PBE predicts that Nb2SC MAX phase has an average volume per atom of 13.9 A^3/atom.

r²SCAN predicts that TaMo (space group P4/nmm) has an average volume per atom of 16.7 A^3/atom.

PET-MAD-S 1.6 (machine-learned potential) predicts that wurtzite indium mononitride (space group P6_3mc, #186) (-3% biaxial strain in the (0001) plane) has an average volume per atom of 15.0 A^3/atom. Measurements on unstrained InN (P63mc) find a volume of 15.39 Å³/atom (diffraction).

MACE-MPA-0 (machine-learned potential) gives α-germanium(II) telluride an average volume per atom of 28.6 A^3/atom. In the lab, GeTe (Fm-3m) shows a volume of 27.16 Å³/atom (diffraction).